Compound & Space group & System & Method & Remark & Result & experiment \\
\hline
Sr3CaTi4O12 & C2 & - & HSE06 hybrid DFT & - & E_form -3.27 eV/atom & - \\
Y₁₂MgNi₆ & Im3̄ & - & r2SCAN meta-GGA & - & crystallographic density D_x 5.12 g/cm³; signed distance to the hull of all other phases (positive above) 6 meV atom⁻¹; cohesive energy (E_coh) 4.41 eV/atom; total DOS at the Fermi energy 1.20 per eV per atom & - \\
Sr₂RhO₃ & Immm & - & r2SCAN with the gap of HSE06, with independent particles & - & film k at 193 nm 0.47; index of refraction of the film at 193 nm 2.03; thickness needed to block 193 nm light to OD 3 221 nm & - \\
potassium metaarsenate (KAsO₃) & P1̄ & - & r2SCAN meta-GGA & - & E_form -1.67 eV/atom & - \\
orthorhombic Bi2Se3 & Pnma & - & r2SCAN+rVV10 with the gap of HSE06, with independent particles & - & film k at 193 nm 1.87; index of refraction of the film at 193 nm 0.82 & - \\
Ge₂Sb₂Se₅ & P3̄m1 & - & r2SCANh & - & E_form -0.19 eV/atom & - \\
Lu₃Sc & P6₃/mmc & - & DFT (PBEsol) & - & E_form 0.01 eV/atom & - \\
sulvanite-type Cu₃NbTe₄ & - & - & r2SCAN meta-GGA & - & crystallographic density D_x 6.23 g/cm³; signed distance to the hull of all other phases (positive above) -102 meV atom⁻¹; cohesive energy (E_coh) 3.76 eV/atom & - \\
La₃In₇ & Cmmm & - & r2SCAN meta-GGA & - & incompressibility 48 GPa & - \\
stage-1 LiC₆ & - & - & r2SCAN meta-GGA & - & inverse absorption coefficient α⁻¹ at 30.4 nm from time-dependent density functional theory 28.2 nm; inverse absorption coefficient α⁻¹ at 58.4 nm from time-dependent density functional theory 5.6 nm; TDDFT reflectance at 30.4 nm 1.2 %; TDDFT reflectance at 58.4 nm 21.9 % & - \\
TiTa₂Mo & Immm & - & r2SCAN meta-GGA & - & crystallographic density D_x 12.26 g/cm³; signed distance to the hull of all other phases (positive above) 52 meV atom⁻¹; cohesive energy (E_coh) 6.62 eV/atom; total DOS at the Fermi energy 1.01 per eV per atom & - \\
AgZn₂InTe₄ & I4̄ & temperature: 300 & r2SCAN+rVV10 & - & lattice thermal conductivity along the most conductive direction at 300 K (BTE, r2SCAN) 3.74 W/m-K; direction-averaged phonon thermal conductivity of the isotopically pure crystal at 300 K from the Boltzmann transport equation with r2SCAN 3.72 W/m-K; four-phonon contribution to the total scattering rate of heat-carrying phonons at 300 K (BTE, r2SCAN) 24.0 %; κ-weighted median phonon MFP (r2SCAN, BTE, 300 K) 136.2 nm; r2SCAN phonon thermal conductivity in the a direction at 300 K from Boltzmann transport theory 3.74 W/m-K; lattice contribution to the thermal conductivity along b at 300 K (Boltzmann transport, r2SCAN meta-GGA) 3.74 W/m-K & - \\
NaZnAsO4 & P63 & - & r2SCANh & - & average volume per atom 13.6 Å3/atom & - \\
TbCu₆Al₆ & Immm & - & r2SCAN, from the optical spectrum & - & Drude plasma frequency 5.48 eV & - \\
Gd₄Te₇ & P4̄m2 & - & Boltzmann equation in r2SCAN & - & r2SCAN BTE coherent share of κ_lat at 300 K 8.46 %; r2SCAN BTE mode-averaged phonon linewidth normalized by frequency at 300 K 1.21 % & - \\
CuCd₂InS₄ & I4̄2m & - & HSE06 hybrid DFT & - & largest eigenvalue of the κ_l tensor at 300 K (HSE06 + BTE) 8.41 W/m-K; HSE06 isotope effect P = κ_pure/κ_nat − 1 on the lattice thermal conductivity at 300 K 0.96 % & - \\
Ni₆GeSi & P4/mmm & - & r2SCAN meta-GGA & - & shear modulus G 105 GPa; tensile modulus 273 GPa & - \\
Y₃Ni₄B₄C₃ & I4/mmm & - & r2SCAN meta-GGA & - & shear modulus G 88 GPa; tensile modulus 228 GPa & - \\
Nb3SiN & Cmcm & temperature: 300, grain: 20, mass of: N, mass: 92.9 & Boltzmann equation in r2SCAN, with N's mass set to 92.9 & without scattering by electrons; metallic, and in good metals electrons carry most of the heat; the lattice part leaves out scattering by electrons, so may be too high & average lattice thermal conductivity at 300 K (BTE, r2SCAN) with the atomic mass of one element changed 13.98 W/m-K; maximum directional κ_L at 300 K from the r2SCAN phonon Boltzmann transport equation with one element's mass modified 16.38 W/m-K; r2SCAN BTE phonon thermal conductivity κ_ph in the direction of poorest heat conduction at 300 K, with one element assigned a different mass 10.31 W/m-K; κ_lat anisotropy ratio (max/min) at 300 K from the r2SCAN phonon BTE with mass substitution on a single element 1.59; direction-averaged κ_L at 300 K without isotope scattering (r2SCAN phonon BTE, modified atomic mass for one element) 14.06 W/m-K; r2SCAN phonon thermal conductivity in the a direction at 300 K from Boltzmann transport theory with one element's mass artificially altered 16.38 W/m-K & - \\
LaMg₆Sn₂(112) surface & P4/mmm & - & r2SCAN meta-GGA & - & E_vac − E_F 3.96 eV & - \\
YNb₃O₉ & Pmc2₁ & - & HSE06, with a core hole & - & difference between the highest and lowest site-resolved oxygen 1s binding energies in HSE06 0.60 eV & - \\
calcium titanate (CaTiO₃) & R3̄c & - & B3LYP & - & net magnetization 0.00 μB per atom & - \\
Mn₂Ni₅Ge(041) surface & Pbam & - & r2SCAN meta-GGA & - & E_vac − E_F 4.70 eV & - \\
BaCuScTe3 & Cmcm & - & r2SCAN+rVV10 & - & r2SCAN phonon thermal conductivity in the a direction at 300 K from Boltzmann transport theory 2.91 W/m-K; lattice contribution to the thermal conductivity along b at 300 K (Boltzmann transport, r2SCAN meta-GGA) 1.21 W/m-K; c-axis phonon thermal conductivity κ_ph at T = 300 K (Boltzmann transport equation, r²SCAN meta-GGA) 1.68 W/m-K; κ-weighted median phonon MFP (r2SCAN, BTE, 300 K) 17.5 nm; direction-averaged phonon thermal conductivity of the isotopically pure crystal at 300 K from the Boltzmann transport equation with r2SCAN 1.95 W/m-K; four-phonon contribution to the total scattering rate of heat-carrying phonons at 300 K (BTE, r2SCAN) 11.1 % & - \\
HfZr4C4 & P-1 & - & r2SCAN meta-GGA & - & shear modulus G 140 GPa; tensile modulus 337 GPa & - \\
Heusler Fe₂MnSi & - & - & r2SCAN meta-GGA & - & max. atomic moment 2.76 Bohr magnetons; saturation magnetization 0.00 T; magnitude of the spin polarization at the Fermi level 0.00 %; E(lowest non-FM order) − E(FM) -50 meV per magnetic atom & saturation moment per atom 0.4625 μB (2 K, spontaneous magnetization) \\
In₈Sn & I4/mmm & - & r2SCAN meta-GGA & - & net magnetization 0.00 μB per atom & - \\
AgNbS₂ & P6₃mc & - & r2SCAN+rVV10 & - & net magnetization 0.00 μB per atom & - \\
InGaO₂ & Ima2 & temperature: 300, grain: 20 & Boltzmann equation in the hybrid HSE06 & - & average κ_L at 300 K (HSE06, BTE) 1.43 W/m-K; lowest directional lattice thermal conductivity at 300 K from the Boltzmann transport equation with HSE06 1.26 W/m-K; anisotropy factor κ_lat(max)/κ_lat(min) at T = 300 K from the BTE with the HSE06 hybrid functional 1.32; HSE06 mean relative line width of the phonon modes at 300 K from the Peierls-Boltzmann equation 7.74 %; wave-like tunneling fraction of κ_L at 300 K from the Boltzmann transport equation with HSE06 22.28 %; HSE06 mean lattice thermal conductivity κ_lat at 300 K including boundary scattering in 20 nm grains 0.989 W/m-K & - \\
Sn₇GeO₁₆ & Immm & - & r2SCAN meta-GGA & - & net magnetization 0.00 μB per atom & - \\
Fe₆Ge₅(021) surface & C2/m & - & r2SCAN meta-GGA & - & E_vac − E_F 4.70 eV & - \\
Rb₂TlSbBr₆ & Fm3̄m & - & r2SCAN+rVV10 & - & average volume per atom 39.5 Å3/atom & - \\